We ran HSE06@PBE on the indium gallium aluminum nitride InGaAlN3 [Cc, monoclinic] and found that its calculated band gap E_g is 2.46 eV.
When AgCuAl2 intermetallic [P4/mmm, tetragonal] (keeping the NiCuAl2 lattice) is calculated with GGA-PBE, the calculated band gap E_g is 0.00 eV.
We ran GGA-PBE on GeSi6 [R3m, rhombohedral] and found that its calculated band gap E_g is 0.51 eV.
When rock-salt GeSe [Fm-3m] is calculated with PBE+SOC (remark: doubtful: so small a gap may close between the k-points), the calculated band gap E_g is 0.07 eV. Experimentally, GeSe (Pnma) has a band gap of 1.13 eV (single crystal, room-temperature absorption).
When K5AuO2I2 [Pbam, orthorhombic] (under 1 GPa) is calculated with PBE0, the calculated band gap E_g is 4.37 eV.
When anatase-type ZrO2 is calculated with HSE, the calculated band gap E_g is 5.54 eV. As measured, ZrO2 (phase not stated) has a band gap of 5.8 eV.
When TiSi2C3 [P3m1, trigonal] (-4.5% biaxial (0001) strain at constant perpendicular cell length) is calculated with PW91, the calculated band gap E_g is 0.98 eV.
We ran HSE06@PBE on rhombohedral Al4C3 [R-3m, rhombohedral] (+1.6% biaxial (0001) strain at constant perpendicular cell length) and found that its calculated band gap E_g is 2.28 eV. Measurements on unstrained Al4C3 (R-3m) find a band gap of 3.0 eV (approximate value).
We ran PBEsol0 on the scandium yttrium oxide ScY3O6 [R3, rhombohedral] and found that its calculated band gap E_g is 6.88 eV.
We ran SCAN on ordered Si0.5Ge0.25Sn0.25 [P3m1, trigonal] and found that its calculated band gap E_g is 0.00 eV.
When BaCaZr2O6 [Amm2] (on the lattice of BaSrZr2O6) is calculated with HSE06@PBE, the calculated band gap E_g is 5.26 eV.
We ran HSE06@PBE on a sheet of GaS and found that its calculated band gap E_g is 3.14 eV.
When the tin tungsten oxide SnWO5 [Pmn2_1, orthorhombic] is calculated with PBE0@PBE, the calculated band gap E_g is 3.29 eV.
We ran r²SCAN on bromargyrite (AgBr) (-1% (111) biaxial strain) and found that its calculated band gap E_g is 1.23 eV. As measured, unstrained AgBr (Fm-3m) has a band gap of 2.8 eV (probably from optical gap).
We ran GGA-PBE on ordered PbS0.75Se0.25 [R-3m, rhombohedral] and found that its calculated band gap E_g is 0.47 eV.
We ran PBE0@PBE on orthorhombic ZnGeN2 [Pna2_1, orthorhombic] and found that its calculated band gap E_g is 3.95 eV. When it is measured, the band gap is 3.2 eV.